First-principles data

manganese(II) telluride (MnTe) (P6$_{3}$/mmc) (ε$_{biax}$ = +2% in the (0001) plane, all other strains zero) was studied in MACE-MPA-0 (machine-learned potential), where its strain energy equals 6.176 meV per atom and its mean in-plane stress σ$_{∥}$ (positive = tensile) equals 2.021 GPa.
Within HSE06, TiCu$_{3}$Al$_{2}$ (P6$_{3}$/mmc) is found to have a volume of 13.7 Å^3/atom.
Cu$_{2}$HgGeS$_{2}$Te$_{2}$ (Fmm2) was studied in PET-OMAD-S (machine-learned potential), where its bulk modulus B$_{0}$ equals 59 GPa.
ordered Cs$_{0.5}$Rb$_{0.5}$KPtTe$_{2}$ (C2) (biaxially strained by -0.5% in the (010) plane) was studied in DD-r²SCANH+SOC, where its theoretical direct band gap equals 2.386 eV.
ordered MnPd$_{2}$Si$_{0.5}$Ge$_{0.5}$ (Amm2) (ferromagnetic order) was studied in MS-B86bl (remark: doubtful: it includes the strain energy of another functional's geometry), where its formation energy from the elements equals -0.54 eV atom⁻¹.
FeCu$_{2}$ (P2$_{1}$/m) (+4.5% shear deformation between [100] and [010]) was studied in r²SCAN (remark: not the ground state), where its N(E) within ~0.4 eV of E$_{F}$ equals 0.701 states/eV per atom and its maximum site-projected spin moment equals 2.898 Bohr magnetons.
Within r²SCAN, BaCF (C2/m) is found to have an electron band mass of 0.88 mₑ.
Ti$_{2}$Co$_{3}$NiAl$_{10}$ (Amm2) was studied in HSE06, where its N(E) within ~0.4 eV of E$_{F}$ equals 0.285 states/eV per atom.
Within LDA, alpha-TeO2 (P41212) (-2% uniaxial strain along [001]) is found to have a strain energy of 3.031 meV per atom and a tension-positive uniaxial stress of -3.338 GPa.
Within MACE-MPA-0 (machine-learned potential), Ta$_{2}$WCo$_{9}$ (R3m) (biaxially strained by +1% in the (10$\bar{1}$0) plane) is found to have a strain energy of 3.188 meV per atom and a mean in-plane stress σ$_{∥}$ (positive = tensile) of 4.185 GPa.
cubic perovskite rubidium manganese trichloride was studied in MS1, where its hole eff. mass (directional harmonic avg.) equals 1.359 mₑ and its maximum site-projected spin moment equals 4.502 Bohr magnetons. Experimentally, RbMnCl3 (phase not stated) has an ordered moment of 3.9 μB (for Mn, 4.2 K, from (100)+(003)+(101) magnetic lines, neutron diffraction).
aluminium sulfide (Al$_{2}$S$_{3}$) (I4$_{1}$md) (constrained to the Al$_{2}$Se$_{3}$ lattice) was studied in GW (G0W0 from r²SCAN), where its theoretical direct band gap equals 5.037 eV. Experiment gives unstrained Al2S3 (α, P61) a band gap of 4.1 eV (300 K).
Within r²SCAN, Mg$_{2}$Fe$_{2}$Ge$_{2}$N (C2/m) is found to have a N(E) within ~0.2 eV of E$_{F}$ of 0.452 states/eV per atom.
Within r²SCAN+rVV10, a sheet of Nb2S3Te is found to have a N(E) within ~0.2 eV of E$_{F}$ of 0.752 states/eV per atom.
Within MACE-MPA-0 (machine-learned potential), Ge4Si5C3 (P3m1) (-0.8% biaxial strain in the (0001) plane) is found to have a strain energy of 0.852 meV per atom and a mean in-plane stress σ$_{∥}$ (positive = tensile) of -1.064 GPa.
Within r²SCAN, AgGa5 (I4/mcm) is found to have a volume of 18.3 Å^3/atom.
Cd$_{2}$HgSSe$_{2}$ (P$\bar{3}$m1) was studied in r²SCAN, where its 589 nm reflectivity equals 33.34 %, its refractive index n (λ = 589 nm) equals 3.629, its refractive index n (λ = 193 nm) equals 1.341 and its k at 193 nm equals 1.782.
Within r²SCAN, antifluorite magnesium plumbide is found to have a volume of 26.5 Å^3/atom. In experiments on it, the volume is 26.38 Å³/atom (293 K, diffraction).
Within LDA, silicon-III (+3% uniaxial strain parallel to [110]) is found to have a volume of 18.0 Å^3/atom. Measurements on unstrained Si (Ia-3) find a volume of 18.26 Å³/atom (diffraction).
MnFe5PtCo (Amm2) (at 2.5 GPa) was studied in PBEsol, where its N(E) within ~0.2 eV of E$_{F}$ equals 0.820 states/eV per atom, its DOS spin polarization near E$_{F}$ equals 9.59 % and its maximum site-projected spin moment equals 2.792 Bohr magnetons.
NaTi$_{2}$O$_{4}$ (Imm2) was studied in vdW-DF2, where its volume equals 12.7 Å^3/atom. In the lab, NaTi2O4 (Pnma) shows a volume of 10.51 Å³/atom (diffraction).
PS (P$\bar{3}$m1) was studied in rVV10, where its volume equals 19.2 Å^3/atom. In the lab, PS (C2/c) shows a volume of 23.57 Å³/atom (diffraction).
Within LDA, hafnium diselenide (HfSe$_{2}$) (Pa$\bar{3}$) is found to have a theoretical band gap of 0.00 eV. In experiments on HfSe2 (CdI2-type layered hexagonal, P-3m1), the band gap is 1.22 eV (single crystal, 300 K, optical absorption).
Pt3Cu4 (R3m) (+2% biaxial strain in the (0001) plane) was studied in PET-OMat-S (machine-learned potential), where its strain energy equals 10.52 meV per atom and its mean in-plane stress σ$_{∥}$ (positive = tensile) equals 5.858 GPa.